DFT results

Crystal & Symmetry & System & Theory & Remark & Result & measured \\
\hline
wurtzite InAs & P63mc & +1% uniaxial strain along [11-20] & r2SCAN & - & volume 28.6 Å³ per atom & unstrained InAs (F-43m): volume 27.79 Å³/atom (diffraction) \\
niobium nickel silicide NbNiSi2 & P4/nmm, no. 129 & - & HSE06 & - & net magnetic moment 0.18 μB per atom & - \\
bismuth gallium oxide BiGaO3 & Cm, no. 8 & - & HSE06 & - & volume 13.2 Å³ per atom & - \\
SrCaCuGa & Amm2 & - & r2SCAN & - & resistivity at 300 K 33.6 μΩ cm & - \\
intermetallic LiLuNiSn & F-43m, no. 216 & biaxial ε∥ = +1%, (001) plane & PBEsol & - & volume 16.4 Å³ per atom & - \\
intermetallic Ni2PtPd & P4/mmm, no. 123 & - & PBEsol & - & formation energy -0.03 eV per atom & - \\
GaOPS3 & P1, no. 1 & uniaxial strain ∥ [001]: -2.4% & r2SCAN & - & volume 20.8 Å³ per atom & - \\
intermetallic TaCuGa2 & P4/mmm, no. 123 & - & PBEsol & - & elastic Debye temperature 370.5 K & - \\
intermetallic Au3Cu2In & P-6m2, no. 187 & - & r2SCAN & - & shear modulus (Hill average) 16.61 GPa; Young's modulus (Hill average) 47.72 GPa; elastic constant C11 133.0 GPa; elastic constant C12 123.7 GPa; elastic constant C13 105.2 GPa; elastic constant C33 192.8 GPa & - \\
gallium aluminum phosphide GaAl4P5 & Imm2, no. 44 & - & r2SCAN & - & lowest optical phonon at the zone centre (negative if imaginary) 97.54 cm⁻¹; mean lattice thermal conductivity at 300 K 44.17 W/(m K); mean lattice thermal conductivity at 300 K with a single isotope of each element 44.92 W/(m K) & - \\
nickel zirconium fluoride NiZrF6 & Fm-3m, no. 225 & biaxial ε∥ = -1.5%, (001) plane & r2SCAN & - & net magnetic moment 0.25 μB per atom & - \\
AgGeLiTe4Zn & I-4, no. 82 & - & r2SCAN50 & - & theoretical band gap 2.96 eV & - \\
lithium zinc scandium selenide LiZn2ScSe4 & I-42m, no. 121 & - & PBEsol & doubtful & hole mass (harmonic mean over directions) 1.081 m_e & - \\
La2STe & R3m, no. 160 & with the lattice vectors of Y2TeS & TM & - & density of states within about 0.2 eV of the Fermi level 0.184 states/eV per atom; mean Fermi velocity 3.571 10⁵ m/s & - \\
β-NaFeO2-type MgN2Si & - & biaxial ε∥ = +1.6%, (001) plane & r2SCAN & - & energy relative to the unstrained cell 6.886 meV/atom; mean in-plane stress, positive in tension 6.332 GPa & - \\
CaO8S2Sr & R-3, no. 148 & - & PBEsol & - & elastic constant C13 39.91 GPa; elastic constant C33 68.23 GPa; elastic constant C44 37.45 GPa; Poisson's ratio (Hill average) 0.297; longitudinal speed of sound in a polycrystal 5.132 km/s; transverse speed of sound in a polycrystal 2.755 km/s & - \\
intermetallic AuZn2Al & I-4m2, no. 119 & - & HSE06 & - & elastic constant C44 -22.84 GPa & - \\
Ta4SbC2As & P-6m2 & - & PBEsol & - & bulk modulus 215 GPa & - \\
intermetallic Fe3Co2 & Fmmm, no. 69 & - & PBEsol+DMFT & - & largest lasting moment of a d shell in the paramagnet 1.998 μB; largest instantaneous moment of a d shell 2.452 μB & - \\
calcium silver arsenide CaAg2As2 & P-3m1, no. 164 & - & PBEsol & - & Drude plasma energy (mean over directions) 4.250 eV; Drude plasma energy (in the basal plane) 4.177 eV; Drude plasma energy (along c) 4.392 eV; resistivity times mean free path, ρλ (mean over directions) 16.14 10⁻¹⁶ Ω m²; resistivity times mean free path, ρλ (in the basal plane) 16.04 10⁻¹⁶ Ω m²; resistivity times mean free path, ρλ (along c) 16.36 10⁻¹⁶ Ω m² & - \\
scandium gold germanide ScAuGe & F-43m, no. 216 & - & WC & - & theoretical smallest direct gap 0.792 eV & - \\
AlO2SY & P4mm, no. 99 & - & vdW-DF3-opt2 & doubtful & hole mass (harmonic mean over directions) 0.786 m_e & - \\
sodium lithium telluride NaLiTe & P4/nmm, no. 129 & - & PBEsol & - & static dielectric constant 10.7 & - \\
strontium lanthanum aluminum carbide SrLa2AlC & P4/mmm, no. 123 & - & r2SCAN & - & resistivity times mean free path, ρλ (along c) 18.78 10⁻¹⁶ Ω m² & - \\
titanium hafnium tungsten carbide TiHfWC3 & Imm2, no. 44 & - & mBEEF & - & formation energy -0.63 eV per atom & - \\
Cl2HgO2Sr2 & C2/m, no. 12 & - & MACE-MPA-0+D3(BJ) (machine-learned potential) & doubtful: it relaxed to a cell whose proportions differ from the given one's by over 8% & formation energy -2.28 eV per atom & - \\
InAl3SbAs3 & Pm & - & HISS & - & theoretical band gap 1.76 eV & - \\
AsMn3Te4 & I-42m, no. 121 & - & r2SCAN & not the ground state & net magnetic moment 1.75 μB per atom & - \\
yttrium niobium vanadium silicide Y4NbV3Si4 & I-42m, no. 121 & with the lattice vectors of Sc4NbV3Si4 & AM05 & - & density of states within about 0.4 eV of the Fermi level 0.874 states/eV per atom; largest spin moment on one atom 0.010 μB & - \\
intermetallic NbRu4Mo & P-6m2, no. 187 & - & r2SCAN & - & density 11.21 g/cm³; mean distance to the nearest neighbour 2.557 Å; lattice constant a 4.334 Å; lattice constant c 5.399 Å; mean distance from the Ru site to its 8 nearest neighbours 2.741 Å & - \\
MnCo2In3 & Cmmm & - & r2SCAN & without LO-TO splitting & highest zone-center phonon frequency 267 cm⁻¹ & - \\
F6GeLiNa & P312, no. 149 & - & AK13 & - & mean electronic relative permittivity 1.786; long-wavelength refractive index (mean over directions) 1.336; birefringence (extraordinary less ordinary index) -0.022 & - \\